Calculations on tetragonal GdVO4 (I4_1/amd) ((110)-plane biaxial strain: +2%, cell clamped out of plane) with LAK yield a hole mass (harmonic mean over directions) of 5.197 m_e and a largest spin moment on one atom of 6.704 μB. Calculations on orthorhombic SrPbSiGeO6 (Pmmm) ((001)-plane biaxial strain: +3%, cell clamped out of plane) with DFT (PBEsol) yield an energy relative to the unstrained cell of 26.65 meV/atom and a mean in-plane stress, positive in tension of 12.67 GPa. With HSE06@PBE, we obtain for Al4TeSeS2 (P3m1) a calculated smallest direct gap of 1.984 eV. With DFT (PBEsol), we obtain for ZnGePAs (P3m1) (remark: without LO-TO splitting) a highest zone-center phonon frequency of 365 cm-1. In the lab, RhGe (P213) shows a band gap of 0 eV (a metal, no gap). With DFT (PBEsol), we obtain for cubic RhGe (F-43m) a calculated band gap of 0.00 eV. Calculations on orthorhombic Li2GeO3 (Cmc2_1) (+1% biaxial strain parallel to (010)) with DFT (PBE) yield an energy relative to the unstrained cell of 0.958 meV/atom and a mean in-plane stress, positive in tension of 1.371 GPa. With DFT (r2SCAN), we obtain for GaAlNP (P3m1) (remark: without LO-TO splitting) a highest zone-center phonon frequency of 712 cm-1. When unstrained Li2AgBi (F-43m) is measured, the volume is 19.10 Å³/atom (diffraction). With DFT (r2SCAN), we obtain for Li2AgBi (F-43m) (+1% uniaxial strain along [001]) a volume of 19.5 Å³/atom.